DFT results

## H4INaO2 (space group No. 2), Se_I, site fraction 1/6
DFT-HSE06 results
theoretical largest spacing between adjacent energy levels near the Fermi level: 2.388 eV
theoretical gap between the highest occupied and lowest unoccupied levels: 1.737 eV
net magnetic moment of the simulation cell (spin only): 1 μ_B
largest atomic spin magnetic moment: 0.543 μ_B

## K3TaSe2Po2 (space group Fmm2), W substituting for Ta, 1 in 4
DFT-HSE06 results
remark: doubtful
theoretical largest spacing between adjacent energy levels near the Fermi level: 0.993 eV

## wurtzite InN, P_In, site fraction 1/24
DFT-HSE06 results
theoretical largest spacing between adjacent energy levels near the Fermi level: 0.542 eV
theoretical gap between the highest occupied and lowest unoccupied levels: 0.000 eV
experiment: undoped InN (P63mc): band gap 0.7 eV (300 K, direct)

## Al2Ga5N8Sc (space group No. 8), V_N^0 (site 1 of 8), supercell of 32 atoms
DFT-HSE06 results
theoretical largest spacing between adjacent energy levels near the Fermi level: 1.281 eV
theoretical gap between the highest occupied and lowest unoccupied levels: 0.874 eV
net magnetic moment of the simulation cell (spin only): 1 μ_B
largest atomic spin magnetic moment: 0.105 μ_B

## KLi2Sb (space group R3m), Bi substituting for Sb, 1 in 8
RS-DDH results
theoretical largest spacing between adjacent energy levels near the Fermi level: 1.056 eV
theoretical gap between the highest occupied and lowest unoccupied levels: 1.056 eV

## MgO8Sc4Zn (space group No. 160), V_Sc^0 (6-fold site), supercell of 28 atoms
DFT-HSE06 results
theoretical largest spacing between adjacent energy levels near the Fermi level: 3.075 eV
theoretical gap between the highest occupied and lowest unoccupied levels: 1.522 eV
net magnetic moment of the simulation cell (spin only): 3 μ_B
largest atomic spin magnetic moment: 0.832 μ_B

## Cu2Rb2Te4Ti (space group No. 21), Sb_Te, site fraction 1/16
r²SCAN+rVV10 results
theoretical largest spacing between adjacent energy levels near the Fermi level: 0.640 eV
theoretical gap between the highest occupied and lowest unoccupied levels: 0.228 eV

## Cu3S8Ta2Tl3 (space group No. 1)
HSEsol results
theoretical largest spacing between adjacent energy levels near the Fermi level: 2.814 eV
theoretical gap between the highest occupied and lowest unoccupied levels: 2.814 eV

## cubic CaO3Si perovskite, Ir_Si, site fraction 1/7
DD-PBE0 results
theoretical largest spacing between adjacent energy levels near the Fermi level: 2.824 eV
theoretical gap between the highest occupied and lowest unoccupied levels: 2.554 eV
net magnetic moment of the simulation cell (spin only): 1 μ_B
largest atomic spin magnetic moment: 0.540 μ_B

## AsCl6K2Tl (space group No. 146), Tl_i^0, supercell of 30 atoms
vdW-DF2 results
theoretical largest spacing between adjacent energy levels near the Fermi level: 2.344 eV
theoretical gap between the highest occupied and lowest unoccupied levels: 0.000 eV

## CsGdZnTe3 (space group Cmcm), P substituting for Te (4-fold site), 1 in 18
DFT-HSE06 results
theoretical largest spacing between adjacent energy levels near the Fermi level: 1.551 eV
net magnetic moment of the simulation cell (spin only): 41 μ_B
largest atomic spin magnetic moment: 6.878 μ_B
experiment: undoped CsGdZnTe3 (Cmcm): band gap 2.13 eV (single crystal, single-crystal optical absorption)

## AlGa5Sb6 (space group No. 25), In_Ga (site 2 of 3), site fraction 1/10
mBEEF results
theoretical largest spacing between adjacent energy levels near the Fermi level: 0.352 eV
theoretical gap between the highest occupied and lowest unoccupied levels: 0.352 eV

## CsMg3CdAs3 (space group Pmm2), neutral Cd vacancy, 32-atom cell
DFT-HSE06 results
theoretical largest spacing between adjacent energy levels near the Fermi level: 1.705 eV
theoretical gap between the highest occupied and lowest unoccupied levels: 0.000 eV

## LT-GePtTi, Cr_Ti, site fraction 1/8
DFT-PBEsol results
theoretical largest spacing between adjacent energy levels near the Fermi level: 0.282 eV
theoretical gap between the highest occupied and lowest unoccupied levels: 0.282 eV

## Mg2Te7Zn5 (space group No. 44), V_Te^0 (site 4 of 4), supercell of 28 atoms
DFT-r2SCAN results
theoretical largest spacing between adjacent energy levels near the Fermi level: 1.952 eV
theoretical gap between the highest occupied and lowest unoccupied levels: 1.952 eV

## Fr2PdSe2 (space group No. 71), Cl_Se, site fraction 1/14
DFT-PBEsol results
remark: doubtful
theoretical largest spacing between adjacent energy levels near the Fermi level: 0.425 eV